Computed values

With DFT-r2SCAN, we obtain for Zr2AuAl (I4/mmm) a D(E) averaged from about 0.2 eV below to about 0.2 eV above E_F of 0.914 states/eV per atom and a Fermi-surface average of v_F of 4.115 10⁵ m/s. With WC, we obtain for Sc₄FeIr (P4/mmm) a D(E) averaged from about 0.2 eV below to about 0.2 eV above E_F of 0.683 states/eV per atom. Calculations on CoNi3Al4 (Pmmm) (+1% biaxial strain in the (100) plane) with DFT (LDA) yield a D(E) averaged from about 0.2 eV below to about 0.2 eV above E_F of 0.475 states/eV per atom. Calculations on Hf₃In₂ (R3̄m) (at 2 GPa) with DFT (LDA) yield a D(E) averaged from about 0.2 eV below to about 0.2 eV above E_F of 0.929 states/eV per atom. Calculations on Ti3Nb (Pmmn) (+1.5% shear strain between [100] and [010]) with DFT-PBEsol yield a D(E) averaged from about 0.2 eV below to about 0.2 eV above E_F of 1.291 states/eV per atom, an E(ε) − E(0) of 0.319 meV per atom and a shear stress component of 0.410 GPa. Calculations on Pt₄Ag₃Sn (I4/mmm) (under biaxial strain of +2.4% in the (110) plane) with DFT-r2SCAN (remark: doubtful: the k-mesh, or the interpolation on it, may be too coarse) yield a D(E) averaged from about 0.2 eV below to about 0.2 eV above E_F of 0.354 states/eV per atom. Calculations on Ag₃In₄ (C2/m) with DFT-PBEsol yield a D(E) averaged from about 0.2 eV below to about 0.2 eV above E_F of 0.415 states/eV per atom. Calculations on PdHF6 (C2/m) (-1.5% biaxial strain in the (001) plane) with optB88-vdW (remark: doubtful: the average over energy may be far from the value at the Fermi level itself, and can even change the other way) yield a D(E) averaged from about 0.2 eV below to about 0.2 eV above E_F of 0.747 states/eV per atom. Calculations on WNb₂Pt (Amm2) with DFT-PBEsol yield a D(E) averaged from about 0.2 eV below to about 0.2 eV above E_F of 0.997 states/eV per atom. Calculations on Ru₄NiAl₅ (C2/m) (fixed Ru₄NiSi₅ cell) with DFT-HSE06 yield a D(E) averaged from about 0.2 eV below to about 0.2 eV above E_F of 0.231 states/eV per atom. Calculations on CuSb₂PtO₆ (R3) with r²SCAN-L yield a D(E) averaged from about 0.2 eV below to about 0.2 eV above E_F of 0.538 states/eV per atom. Calculations on TiWO₅ (Amm2) (under biaxial strain of -1% in the (010) plane) with DFT-r2SCAN yield a D(E) averaged from about 0.2 eV below to about 0.2 eV above E_F of 0.077 states/eV per atom, an E(ε) − E(0) of 4.380 meV per atom and a direction-averaged in-plane stress σ_ip (positive for tension) of -5.116 GPa. With DFT (LDA), we obtain for Ag₈Sn (I4/mmm) (remark: doubtful) a D(E) averaged from about 0.2 eV below to about 0.2 eV above E_F of 0.229 states/eV per atom. Calculations on L10 CoPt (P4/mmm) (-2.25% biaxial strain in the (001) plane) with DFT-r2SCAN yield a D(E) averaged from about 0.2 eV below to about 0.2 eV above E_F of 0.682 states/eV per atom, a Fermi-surface average of v_F of 4.968 10⁵ m/s, a spin polarisation near the Fermi level of -52.94 %, a largest single-site spin moment (m_max) of 2.130 Bohr magnetons and a direction-averaged in-plane stress σ_ip (positive for tension) of -10.31 GPa. When CoPt (P4/mmm) is measured, the ordered moment is 1.7 μB (for Co, on a powder). With DFT-r2SCAN, we obtain for Co3Ag3Sn2 (P-4m2) a D(E) averaged from about 0.2 eV below to about 0.2 eV above E_F of 0.364 states/eV per atom, a spin polarisation near the Fermi level of -27.68 % and a largest single-site spin moment (m_max) of 1.964 Bohr magnetons. With MS1, we obtain for PtNi₂Ga (I4̄m2) (at 7.5 GPa) a D(E) averaged from about 0.2 eV below to about 0.2 eV above E_F of 1.266 states/eV per atom and a Fermi-surface average of v_F of 2.233 10⁵ m/s.